Calculated properties

PBE predicts that zinc-blende AlAs (space group F-43m) (+0.5% biaxial strain in the (001) plane) (remark: without LO-TO splitting) has a highest-frequency Γ mode without LO–TO splitting of 344 cm⁻¹. Measurements on unstrained AlAs (zinc blende, F-43m) find a highest zone-centre phonon of 363 cm⁻¹ (Raman).
PBEsol+D3 predicts that Se (space group P3121) has a calculated band gap of 0.23 eV. When Se (trigonal) is measured, the band gap is 1.8 eV (300 K, direct).
PBE gives PtCu3 (space group Pm-3m) a calculated density of 12.29 g cm⁻³, a mean nearest-neighbour (NN) spacing of 2.641 Å, a unit-cell parameter a of 3.735 Å and an average distance from the Pt site to its 12 nearest neighbors of 2.641 Å. Experimentally, it has a = 3.682 Å (ordered Cu3Au type).
PBE predicts that SrCaO2 (space group P-6m2) has a mh* (harmonic average over directions) of 0.812 m₀.
PBE gives rutile GeO2 (space group P4_2/mnm) (+2% strain applied along the [001] axis) a CBM effective mass of 0.22 m₀.
MACE-MPA-0 (machine-learned potential) gives cubic LaTiO3 (space group Pm-3m) an E_form of -3.34 eV per atom.
MACE-MPA-0 (machine-learned potential) predicts that HfZr2GeS8 (space group P-4m2) has an E_form of -0.98 eV per atom.
PET-OMat-S (machine-learned potential) gives Ga2PAs (space group P-4m2) (constrained to the In2PAs lattice) a lowest optical phonon frequency at Γ (imaginary shown as negative) of 88.17 cm⁻¹.
PBE gives LiAg2Ge (space group Fm-3m) a volume per atom of 16.6 Å³/atom. As measured, it has a volume of 15.82 Å³/atom (diffraction).
PBE predicts that Co2RuSi (space group Fm-3m) has a net spin moment of 1.01 μ_B/atom.
PBEsol predicts that SnGeSi4 (space group P-1) (-1.5% strain applied along the [010] axis) has an E(ε) − E(0) of 2.094 meV/atom and a uniaxial stress (tension positive) of -1.976 GPa.
r2SCAN gives Li3LaPAs (space group P3m1) a volume per atom of 18.6 Å³/atom.
PET-MAD-S 1.6 (machine-learned potential) predicts that wurtzite GaSb (space group P63mc) has a lowest optical phonon frequency at Γ (imaginary shown as negative) of 49.92 cm⁻¹.
PBEsol predicts that In3AlAs4 (space group R3m) (under biaxial strain of -0.8% in the (0001) plane) has an E(ε) − E(0) of 1.361 meV/atom and an average in-plane stress (σxx + σyy)/2 (tensile > 0) of -1.011 GPa.
PBE predicts that Ta3Nb3Sb2 (space group Pmm2) (remark: doubtful) has a density of states within about 0.2 eV of the Fermi energy of 0.421 states/eV per atom.
PBEsol gives Ga6P2AsSb3 (space group P3m1) (+4.5% shear strain between [0001] and [11-20]) a mean nearest-neighbour (NN) spacing of 2.467 Å, a minimum distance from Ga to its nearest neighbors of 2.357 Å and a d_max from Ga to its first coordination shell of 2.655 Å.
PBE+D4 predicts that MgCdZn2O4 (space group P3m1) (-2.25% biaxial strain in the (0001) plane, other dimensions held) has a calculated lowest direct band-gap energy E_dir of 0.409 eV.
PBE gives LaScO3 (space group I4/mcm) a lowest optical phonon frequency at Γ (imaginary shown as negative) of -160.8 cm⁻¹.
r2SCAN gives Pb3Zr2TiO9 (space group Pm) an E_form of -2.69 eV per atom.
MACE-MPA-0 (machine-learned potential) predicts that RuNiSi4 (space group R-3m) has a volume per atom of 14.4 Å³/atom.
PBE+D3(BJ) predicts that PbSiAs2 (space group R3m) (under biaxial strain of +0.75% in the (0001) plane) (remark: without LO-TO splitting) has a highest-frequency Γ mode without LO–TO splitting of 429 cm⁻¹.
PBE predicts that AgCo3InBi (space group P-6m2) has a volume per atom of 16.4 Å³/atom.
PBEsol gives CoFe (space group Amm2) (-1.5% strain applied along the [001] axis) a net spin moment of 2.18 μ_B/atom. Experiment gives unstrained CoFe (Pm-3m) a saturation moment per atom of 2.5 μB (0 K).
SCAN predicts that gamma TiAl (pressurized to 9 GPa) has a volume per atom of 15.0 Å³/atom.
r2SCAN+rVV10 gives RuRhCo2 (space group Cmmm) (+1.6% biaxial strain in the (001) plane, other dimensions held) (remark: doubtful) an E(ε) − E(0) of 9.202 meV/atom and an average in-plane stress (σxx + σyy)/2 (tensile > 0) of 7.332 GPa.
PBE0@PBE gives Ba4HfO6 (space group R-3c) a calculated band gap of 5.39 eV.
SCAN predicts that VMoSSeTe2 (space group P3m1) (pressurized to 1 GPa) has a density of states within about 0.4 eV of the Fermi energy of 0.203 states/eV per atom, a DOS spin polarization near EF of -25.91 % and a maximum spin magnetic moment on a single atom of 0.993 Bohr magnetons.
PBE gives HfSi2O6 (space group C222) a calculated density of 3.541 g cm⁻³, a mean nearest-neighbour (NN) spacing of 1.664 Å, a unit-cell parameter a of 5.210 Å, a lattice constant b of 9.892 Å, a unit-cell parameter c of 6.016 Å and an average distance from the Hf site to its 4 nearest neighbors of 1.941 Å.
rev-vdW-DF2 predicts that Ge2Ga2Se5 (space group P-3m1) has a volume per atom of 22.2 Å³/atom.
r2SCAN predicts that SnSi2Ge3 (space group P3m1) (under biaxial strain of -0.5% in the (0001) plane) has a calculated lowest direct band-gap energy E_dir of 0.197 eV.
LDA predicts that ScGa2AlS6 (space group R3) has a volume per atom of 18.0 Å³/atom.
PBE+D3(BJ) gives Zr5AsPTe4 (space group R3m) (+2% (0001) biaxial strain, out-of-plane dimension fixed) a density of states within about 0.4 eV of the Fermi energy of 0.365 states/eV per atom, an E(ε) − E(0) of 9.483 meV/atom and an average in-plane stress (σxx + σyy)/2 (tensile > 0) of 3.153 GPa.